crystal; symmetry; system; theory; result; lab value
monoclinic Ge1 O8 Zr3; C2/m, #12; -; rigid-ion Morse (force field); "polycrystalline shear modulus in the Voigt-Reuss-Hill approximation 123.2 GPa; E_Hill 319.6 GPa; VRH Poisson's ratio 0.297; isotropic aggregate VP 8.797 km s⁻¹; transverse acoustic velocity vT in polycrystalline form 4.727 km s⁻¹; Debye characteristic temperature from elastic data 688.2 K"; -
h-BN; -; -3% biaxial strain in the (0001) plane; GFN1-xTB (tight binding); volume per atom 8.7 Å^3/atom; unstrained BN (P63/mmc): volume 9.04 Å³/atom (diffraction)